Computed values

| Crystal | Space group | Case | lab value | Functional | Result |
|---|---|---|---|---|---|
| tetragonal AlBe2LiS4 | No. 82 | temperature: 300, grain: 20 | - | Boltzmann equation in PET-MAD, on a structure that the potential relaxed and DFT didn't | mean lattice thermal conductivity at 300 K by the Boltzmann equation in a learned potential 39.13 W/(m K); lattice thermal conductivity in its best direction at 300 K by the Boltzmann equation in a learned potential 40.80 W/(m K); lattice thermal conductivity in its worst direction at 300 K by the Boltzmann equation in a learned potential 35.80 W/(m K); ratio of the best direction's lattice thermal conductivity to the worst's at 300 K by the Boltzmann equation in a learned potential 1.14; mean lattice thermal conductivity with one isotope of each element at 300 K by the Boltzmann equation in a learned potential 40.09 W/(m K); mean width of the phonons, as a share of their frequency, at 300 K by the Boltzmann equation in a learned potential 0.49 % |
| K2S2O6 | P321 | - | - | r2SCAN | shear modulus 10 GPa; Young's modulus 24 GPa |
| tetragonal V3Mg2Pb2AgO12 | No. 142 | - | - | r²SCAN+U | energy of formation -2.2 eV/atom |
| ilmenite-type MgGeO3 | - | - | density 4.97 g/cm³ (ilmenite); MgGeO3 (Pbca): optical gap 5.68 eV (polycrystal, 295 K, diffuse reflectance) | HSE06 | theoretical least direct gap 6.15 eV; theoretical band gap with spin-orbit coupling 6.00 eV; density 4.97 g/cm³; energy above competing phases 14 meV/atom |